Simulation summary

With GW (G0W0@HSE06), we obtain for InAl3P4 (P-4m2) (at 2 GPa) a calculated min. direct gap of 2.564 eV.
With GW (G0W0@r2SCAN), we obtain for lead(II) oxide (Pmn2$_{1}$) (on the lattice of SnO) a calculated min. direct gap of 2.811 eV. Experiment gives unstrained PbO (P4/nmm) a smallest direct gap of 2.84 eV (300 K, optical absorption).
Calculations on aluminum antimonide (F$\bar{4}$3m) (at 1 GPa) with HSE06 yield a calculated min. direct gap of 2.417 eV. As measured, AlSb (zincblende, F-43m) at ambient pressure has a smallest direct gap of 2.3 eV (295 K, critical point E0, electroreflectance).
Calculations on Li3Tl2Br5 (C2/m) (-0.5% biaxial strain in the (001) plane) with r2SCAN yield a calculated min. direct gap of 3.873 eV.
Calculations on LaFClI (R3m) (+1.5% biaxial strain in the (0001) plane, other dimensions held) with TPSSh yield a calculated min. direct gap of 4.114 eV.
Calculations on GaIn$_{6}$P$_{3}$As$_{4}$ (R3m) with HSE06 yield a calculated min. direct gap of 0.673 eV and a harmonic mean of the directional hole effective masses of 0.140 m₀.
With PBEsol, we obtain for wurtzite beryllium telluride a calculated min. direct gap of 2.739 eV. Experimentally, BeTe (F-43m) has a smallest direct gap of 4.1 eV (298 K).
Calculations on ordered Ga$_{0.6}$Al$_{0.4}$P (Imm2) (on the lattice of Ga3Al2As5) with r2SCAN yield a calculated min. direct gap of 1.889 eV.